{"formula": "ilmenite-type MgSnO3", "sg": "R-3", "xc": "DFT (PBEsol)", "E_form [eV per atom]": -2.14}
{"formula": "ZrTa2Pt2Se10", "sg": "P-3m1", "xc": "r2SCAN+D3(BJ)", "N(E) within ~0.4 eV of E_F [states/eV per atom]": 0.277}
{"formula": "PdNiGa", "sg": "P4/nmm", "case": "palladium-site iron (Fe_Pd), on 1 of 8 sublattice sites", "xc": "r2SCAN meta-GGA", "N(E) within ~0.4 eV of E_F [states/eV per atom]": 0.549, "spin polarization near E_F [%]": -15.62, "M_tot per cell [Bohr magnetons]": 3.858, "maximum atom-resolved spin moment [Bohr magnetons]": 3.044}
{"formula": "TaRu5Si4", "sg": "P4/mmm", "case": "(101) surface, 11.4 Å film", "xc": "DFT (PBEsol)", "N(E) within ~0.2 eV of E_F [states/eV per atom]": 0.477}
{"formula": "Tl2HfBr2I4", "sg": "C2/m", "xc": "vdW-DF-cx", "remark": "doubtful: it includes the strain energy of another functional's geometry", "E_form [eV per atom]": -1.19}
{"formula": "Ag3SiTe4", "sg": "Pmn21", "xc": "MACE-MPA-0 (machine-learned potential)", "Hill shear modulus [GPa]": 8.44, "VRH-averaged elastic modulus E [GPa]": 23.37, "ν (Hill average)": 0.384, "aggregate compressional wave velocity V_P [km s⁻¹]": 2.818, "polycrystalline transverse sound velocity [km s⁻¹]": 1.224, "θ_D from the mean sound velocity [K]": 130.0}
{"formula": "CsCl-type NpTe", "xc": "DFT (PBEsol)", "cell parameter a [angstrom]": 3.695}
{"formula": "AgAlS2", "sg": "P3m1", "case": "Hg substituting for Al, 1 in 9", "expt.": "undoped AgAlS2 (I-42d): band gap = 3.13 eV (single crystal, room-temperature gap)", "xc": "AM05", "calculated largest energy gap near the Fermi level [eV]": 1.269, "calculated highest occupied to lowest unoccupied eigenvalue gap [eV]": 0.000}
{"formula": "Ra2Sn(1 1 1) slab", "sg": "Fm-3m", "case": "4.9 Å slab", "xc": "r2SCAN+SOC", "electron affinity [eV]": 2.01}
{"formula": "ScTe", "sg": "P63/mmc", "case": "S substituting for Te (site 2 of 2), 25% S", "xc": "WC", "remark": "doubtful: the average over energy may be far from the value at the Fermi level itself, and can even change the other way", "N(E) within ~0.4 eV of E_F [states/eV per atom]": 0.733}
{"formula": "Zr2AuC(1 0 0) slab", "sg": "Cmcm", "case": "6.5 Å slab", "xc": "DFT (PBEsol)", "E_vac − E_F [eV]": 3.50}
{"formula": "ilmenite NiTiO3", "case": "titanium-site manganese (Mn_Ti), 12.5% Mn doping", "xc": "HSE06 hybrid DFT", "remark": "not the ground state", "cell parameter a [angstrom]": 5.009, "c-axis length [angstrom]": 13.76, "average distance from the dopant site to its 6 nearest neighbors [angstrom]": 1.914, "lattice volume change on a per-atom basis [%]": -0.745}
{"formula": "Ca2MgPd3Sb4", "sg": "P-4m2", "case": "calcium-site cadmium (Cd_Ca), on 1 of 8 sublattice sites", "xc": "DFT (PBEsol)", "substitution energy [eV]": 2.87}
{"formula": "La2Pd2Au3(0 0 1) slab", "sg": "C2/m", "case": "6.7 Å slab", "xc": "HSE06 hybrid DFT", "remark": "doubtful: it includes the strain energy of another functional's geometry", "surface energy per unit area [J/m2]": 1.15}
{"formula": "Nb8Fe(0 1 0) slab", "sg": "Fmmm", "case": "14.5 Å slab", "xc": "HISS", "E_vac − E_F [eV]": 3.90}
{"formula": "ZrNbAl4", "sg": "F-43m", "case": "neutral Al vacancy, 24-atom cell, from the pure elements", "xc": "revTPSS", "remark": "doubtful: it includes the strain energy of another functional's geometry", "defect formation enthalpy ΔH_f [eV]": 1.04}
{"formula": "MnFe2Pd4Ni5", "sg": "P4/mmm", "case": "nickel-site platinum (Pt_Ni) (next to 4 Mn and 8 Ni), 20% Pt doping", "xc": "DFT (PBEsol)", "N(E) within ~0.4 eV of E_F [states/eV per atom]": 0.830, "spin polarization near E_F [%]": -33.66, "M_tot per cell [Bohr magnetons]": 14.01, "maximum atom-resolved spin moment [Bohr magnetons]": 3.451}
{"formula": "MoW4Al", "sg": "C2/m", "xc": "r2SCAN meta-GGA", "ρ [g/cm^3]": 15.16, "mean nearest-neighbor separation [angstrom]": 2.698, "cell parameter a [angstrom]": 9.879, "unit-cell edge length b [angstrom]": 3.160, "c-axis length [angstrom]": 6.369, "lattice angle β of the conventional cell [°]": 108.9}
{"formula": "Co5Ga4Ge(1 0 1) slab", "sg": "P4/mmm", "case": "11.1 Å slab", "xc": "MACE-MPA-0 (machine-learned potential)", "surface energy per unit area [J/m2]": 1.92}
{"formula": "CaTiF6", "sg": "R-3", "case": "titanium-site indium (In_Ti), on 1 of 4 sublattice sites", "xc": "HSE06 hybrid DFT", "calculated largest energy gap near the Fermi level [eV]": 6.353, "calculated highest occupied to lowest unoccupied eigenvalue gap [eV]": 0.611, "maximum atom-resolved spin moment [Bohr magnetons]": 0.151}
{"formula": "BiAs3", "sg": "R-3m", "xc": "DFT (PBEsol)", "N(E) within ~0.4 eV of E_F [states/eV per atom]": 0.229}
{"formula": "ZnSnAsSb(0 1 0) slab", "sg": "Cc", "case": "8.6 Å slab", "xc": "r2SCAN+SOC", "remark": "doubtful: it includes the strain energy of another functional's geometry", "surface energy per unit area [J/m2]": 0.56}
{"formula": "VMnRuCo", "sg": "F-43m", "xc": "DFT (PBEsol)", "atomic volume [A^3/atom]": 12.3}
{"formula": "Hf4SiP", "sg": "P4/mcc", "case": "(101) surface, 4.0 Å film", "xc": "HSE06 hybrid DFT", "N(E) within ~0.2 eV of E_F [states/eV per atom]": 0.445}
{"formula": "Au8CuGe2", "sg": "C2/m", "case": "neutral copper self-interstitial (Cu_i), calculated in a cell of 33 atoms", "xc": "HSE06 hybrid DFT", "remark": "doubtful: the cells may differ in a second way, such as a distortion that only some of them made, so their differences needn't come from the stated change", "N(E) within ~0.4 eV of E_F [states/eV per atom]": 0.250}
{"formula": "MgSnF6(11-20) slab", "sg": "R-3", "case": "10.6 Å slab", "xc": "r2SCAN meta-GGA", "electron affinity [eV]": 4.19}
{"formula": "Co5Ni2Ge4", "sg": "P3m1", "xc": "DFT (PBEsol)", "N(E) within ~0.4 eV of E_F [states/eV per atom]": 0.918, "spin polarization near E_F [%]": -26.62, "maximum atom-resolved spin moment [Bohr magnetons]": 1.097}
{"formula": "UBiTe(1 0 0) slab", "sg": "P4/nmm", "case": "8.7 Å slab", "xc": "SevenNet-0 (machine-learned potential)", "surface energy per unit area [J/m2]": 0.36}
{"formula": "V2W", "case": "(10-10) thin film, thickness ≈ 11 Å, indexed as {211} in the underlying cubic cell", "xc": "PBEsol+DMFT", "calculated energy band gap [eV]": 0.00}
{"formula": "beta-Ti3Au", "sg": "Pm-3n", "case": "Ta substituting for Ti, 1 in 24", "xc": "DFT (PBEsol)", "N(E) within ~0.4 eV of E_F [states/eV per atom]": 1.036}
{"formula": "Zr6CuAs2(10-10) slab", "sg": "P-62m", "case": "6.4 Å slab", "xc": "HSE06 hybrid DFT", "N(E) within ~0.2 eV of E_F [states/eV per atom]": 1.053}
{"formula": "stillwellite-type SrBPO5", "case": "neutral hydrogen interstitial defect (H_i), calculated in a cell of 24 atoms", "xc": "PBEsol+SOC", "M_tot per cell [Bohr magnetons]": 1, "largest absolute orbital contribution to an atom's magnetic moment [Bohr magnetons]": 0.000}